Simulation summary

At the SevenNet-0 (machine-learned potential) level, AgKF2 in R-3m (remark: doubtful: it relaxed to a cell whose proportions differ from the given one's by over 8%) shows a volume of 24 Å³/atom. In experiments on ZnGeAs2 (I-42d), the formation enthalpy is -73.2 kJ/mol. At the r²SCAN level, chalcopyrite ZnGeAs2 shows an energy of formation of -0.2 eV/atom. According to mBEEF, Bi2IrLiO6 in R3 (-1.2% biaxial strain in the (11-20) plane) has a density of states within about 0.2 eV of the Fermi level of 0.414 states/eV per atom. At the rVV10 level, ZrSeHI in Cm shows a volume of 21 Å³/atom. At the r2SCAN+D3(BJ) level, AgSrSi3 in I4mm (-1.2% biaxial strain in the (110) plane) shows a volume of 19 Å³/atom. According to PBEsol+DMFT, GaCu2Ti in Fm-3m has a largest lasting moment of a d shell in the paramagnet of 0.151 μB, a largest instantaneous moment of a d shell of 1.658 μB and a mass enhancement of the quasiparticles of 1.161. At the PBEsol level, PdSiTe in F-43m (on the lattice of PdGeTe) shows an electron-phonon coupling constant λ of 0.221 and an electrons' mean free path at 300 K of 10.05 nm. At the MACE-MPA-0 (machine-learned potential) level, PtMo3Ti4 in Pmmm shows a lowest optical phonon at the zone centre (negative if imaginary) of 76.19 cm⁻¹. According to LDA, CdZnSe2 in Pmc21 (remark: without LO-TO splitting) has a top optical phonon of 236 cm-1. In the lab, SnCl2 (Pnma) shows a density of 3.9 g/cm³ (298 K) and a = 7.793, b = 4.43, c = 9.207 Å (diffraction, on the paper's own axes). At the rVV10 level, cotunnite-type SnCl2 in Pnma shows a density of 3.976 g/cm³, a mean distance to the nearest neighbour of 2.772 Å, a lattice constant a of 7.745 Å, a lattice constant b of 4.440 Å, a lattice constant c of 9.212 Å and a mean distance from the Sn site to its 6 nearest neighbours of 2.943 Å. In experiments on CdSe (hexagonal (α)), the band gap is 1.7 eV (direct). At the HSE06 level, CdSe in Fm-3m (remark: doubtful) shows a calculated band gap of 0.4 eV. At the r²SCAN level, Bi2O2Te in I4/mmm (-0.8% biaxial strain in the (001) plane) shows a volume of 20 Å³/atom. In experiments on unstrained BiSbO4 (C2/c), the highest zone-centre phonon is 783 cm⁻¹ (powder, Raman). At the PBEsol level, BiSbO4 in I4_1/a (on the lattice of BiVO4) (remark: without LO-TO splitting) shows a top optical phonon of 731 cm-1. According to r2SCAN-L, Pb4Rb3CsBr12 in Pm has a hole mass (harmonic mean over directions) of 1.664 m_e. According to PBEsol on HSE06 bands + SOC, Al2CS in P-4m2 (+6.75% shear strain between [001] and [110]) has an electron mobility at 300 K (mean over directions) of 734.6 cm²/(V s) and a hole mobility at 300 K (mean over directions) of 151.3 cm²/(V s). Measurements on Mg2Ge (Fm-3m) find a band gap of 0.55 eV (polycrystal, thermal gap, extrapolated to 0 K). According to HSEsol, Mg2Ge in P4/nmm has a calculated band gap of 0.0 eV.